First-principles data

epsilon-Fe3N, -1% isotropic strain within the (11-20) plane by MACE-MPA-0 (machine-learned potential) -> mean atomic volume 10.1 A^3/atom; vs expt.: unstrained Fe3N (P6322): volume 10.58 Å³/atom (diffraction)
AlBNP (No. 160), +1% isotropic strain within the (0001) plane by DFT (PBEsol) -> mean atomic volume 11.6 A^3/atom
CdSb2Zr (No. 156) by DFT (PBE) -> mean atomic volume 30.4 A^3/atom
ClHOTi (No. 25) by MS2 (remark: doubtful) -> mean atomic volume 12.5 A^3/atom
Li2TaNbO6 (R3), -2.25% uniaxial strain along [0001] by DFT (PBEsol) -> mean atomic volume 10.4 A^3/atom
Hf2Ti3N5 (Immm) by DFT (PBE) -> mean atomic volume 10.5 A^3/atom
Ag2S4WZr (No. 156), at 1 GPa by MACE-MPA-0 (machine-learned potential) -> mean atomic volume 18.9 A^3/atom
Fe3NNi (No. 221) by MACE-MPA-0 (machine-learned potential) -> mean atomic volume 10.5 A^3/atom
MnNiTe4Zn2 (No. 25), -1% isotropic strain within the (001) plane by DFT (PBE) (remark: doubtful) -> mean atomic volume 28.1 A^3/atom
ordered Si0.5Ge0.5 (No. 194) by DFT-LDA -> mean atomic volume 17.2 A^3/atom
CoMg2 (No. 164) by DFT (PBE) -> mean atomic volume 17.2 A^3/atom
ScGe2SbTe5 (P3m1), -2.4% biaxial strain in the (0001) plane by rev-vdW-DF2 -> mean atomic volume 28.3 A^3/atom
C (Fd-3m), +1.2% biaxial strain in the (001) plane by DFT (PBE) -> mean atomic volume 5.9 A^3/atom; vs expt.: unstrained C (Fd-3m): volume 5.67 Å³/atom (313 K, diffraction)
Cd2HgTe3 (C222), +3% biaxial strain in the (001) plane by Stillinger-Weber (force field) -> mean atomic volume 34.8 A^3/atom
CsBaBr3 (Pnma) by LAK -> mean atomic volume 41.7 A^3/atom
GeMgNSb (No. 156) by DFT (PBE) -> mean atomic volume 21.3 A^3/atom